Q: What does GFN1-xTB (tight binding) give for hexagonal WMoSe4 (P-6m2) (under an applied pressure of 4 GPa)?
A: The volume is 18 Å³/atom.

Q: What does MACE-MPA-0 (machine-learned potential) give for rutile MoO2 (P42/mnm)?
A: The volume is 12 Å³/atom.
Experimentally, MoO2 (P42/mnm) has a volume of 11.02 Å³/atom (diffraction).

Task: estimate the DFT-PBE result for InBi (Fm-3m) (remark: without LO-TO splitting).
Answer: highest zone-center phonon 85 cm-1

Task: estimate the PET-OMat-S (machine-learned potential) result for tetragonal Rb4HCl3 (I4/mmm).
Answer: volume 36 Å³/atom

Q: What does DFT-PBEsol give for VO2(B) (C2/m) (remark: doubtful)?
A: The largest spin moment on one atom is 1.109 μB.

Task: estimate the MACE-MPA-0 (machine-learned potential) result for TiMoSi2 (Pmm2) (-0.75% biaxial strain in the (001) plane) (remark: doubtful: it relaxed to a cell whose proportions differ from the given one's by over 8%).
Answer: volume 14 Å³/atom

Q: What does PW91 give for Pb2SnHfO6 (R3m) (remark: doubtful: it includes the strain energy of another functional's geometry)?
A: The energy relative to the P4/mmm structure is -29.69 meV/atom.

Task: estimate the DFT-PBEsol result for tetragonal CaPbSn2Se6 (P4/mmm).
Answer: formation energy -0.3 eV/atom

Q: What does DFT-PBE give for orthorhombic HfTiV2O8 (Cmm2) (remark: doubtful: the average over energy may be far from the value at the Fermi level itself, and can even change the other way)?
A: The spin polarisation near the Fermi level is 94.36 %.

Q: What does DFT (LDA) give for cubic VZn3 (Pm-3m)?
A: The density of states within about 0.2 eV of the Fermi level is 0.451 states/eV per atom and the mean Fermi velocity is 3.866 10⁵ m/s.

Task: estimate the DFT-PBEsol result for triclinic CaZrC4 (P-1) (ε_biax = +1.2% in the (001) plane).
Answer: volume 13 Å³/atom

Task: estimate the DFT-PBEsol result for tetragonal Pb2SnTiO6 (P4mm) (under an applied pressure of 12 GPa).
Answer: calculated smallest direct gap 1.836 eV

Task: estimate the LAK result for cubic GeTe (F-43m).
Answer: volume 40 Å³/atom
Experimentally, GeTe (Fm-3m) has a volume of 26.81 Å³/atom (diffraction).

Task: estimate the rVV10 result for orthorhombic GaAlB2P4 (Pmm2).
Answer: volume 20 Å³/atom

Q: What does SevenNet-0 (machine-learned potential) give for ZnIn4SiN6 (Cm)?
A: The shear modulus (Hill average) is 55.82 GPa and the Young's modulus (Hill average) is 146.8 GPa.

Task: estimate the r²SCAN+D3(BJ) result for monoclinic Al4Se3S (Cm) (lattice parameters set to Ga4Se3S values).
Answer: hole mass (harmonic mean over directions) 0.492 m_e

Q: What does DFT-PBE give for tetragonal HoNi2Sn2 (P4/nmm) (remark: 4f levels left out)?
A: The calculated gap between filled and empty bands at the mesh's k-points, which can be wider than the band gap (0 if under 0.1 eV) is 0.00 eV.

Q: What does DFT-r2SCAN give for CuPt-type CuGaS2?
A: The formation energy is -0.6 eV/atom.

Task: estimate the DFT-PBE result for trigonal TiSiC2 (P3m1).
Answer: electron effective mass 0.94 m_e

Task: estimate the PW91 result for MoTaW2 (P4/mmm) (on the lattice of TiTaW2).
Answer: density of states within about 0.2 eV of the Fermi level 0.390 states/eV per atom and mean Fermi velocity 7.631 10⁵ m/s

Task: estimate the DFT-PBEsol result for orthorhombic CaGe2 (Cmmm).
Answer: density 4.548 g/cm³, mean distance to the nearest neighbour 2.692 Å, lattice constant a 4.546 Å, lattice constant b 7.169 Å, lattice constant c 4.153 Å and shortest distance from Ca to another atom 3.136 Å

Q: What does DFT-PBEsol give for HfTiO4 (P21212) (+1.5% shear strain between [100] and [010])?
A: The energy relative to the unstrained cell is 0.894 meV/atom and the shear stress is 1.718 GPa.

Q: What does LAK give for HgBe4Te5 (I-4)?
A: The hole mass (harmonic mean over directions) is 0.299 m_e.

Task: estimate the DFT-PBEsol result for trigonal WSiC2 (P3m1) (under uniaxial strain of -0.5% in the [11-20] direction).
Answer: calculated band gap 0.0 eV